First-principles data

At the GGA-PBEsol level, SbNbO₄ (I4₁/a) shows a ΔE_f of -2.1 eV atom⁻¹.
At the MGGAC level, corundum V2O3 (R-3c) (-3% biaxial strain in the (10-10) plane, other dimensions held) shows a magnetic moment of 0.5 μ_B/atom.
According to GFN1-xTB (tight binding), In₂AlGa₃N₆ (P1) has a mean atomic volume of 14 A^3/atom.
According to r²SCAN+rVV10, ZnAt2 (P-3m1) has a ΔE_f of -0.6 eV atom⁻¹.
At the r²SCAN level, HgAl₄Sb₄S (R3m) shows a directional harmonic mean hole mass ⟨1/m_h*⟩⁻¹ of 0.208 m0, a modulus of rigidity (Hill average) of 29.01 GPa, a VRH Young's modulus of 73.93 GPa, an elastic stiffness constant C11 of 97.50 GPa and an elastic stiffness constant C12 of 33.69 GPa.
At the MEAM (force field) level, CoPt8 (I4/mmm) (at 10 GPa) shows a lowest optical-branch frequency at the BZ center (negative for an imaginary mode) of 110.8 cm^-1.
Experimentally, InN (F-43m) has a highest zone-centre phonon of 457 cm⁻¹ (film, Raman scattering). At the PET-OMat-S+D3(BJ) (machine-learned potential) level, zincblende indium nitride (ε_biax = -0.8% in the (001) plane) (remark: without LO-TO splitting) shows a top zone-centre optical mode of 459 cm^-1.
According to PET-MAD-S 1.6 (machine-learned potential), Ba₆SrCa₂Zn₃ (Cmm2) (ε_biax = -1.5% in the (001) plane) (remark: without LO-TO splitting) has a top zone-centre optical mode of 140 cm^-1.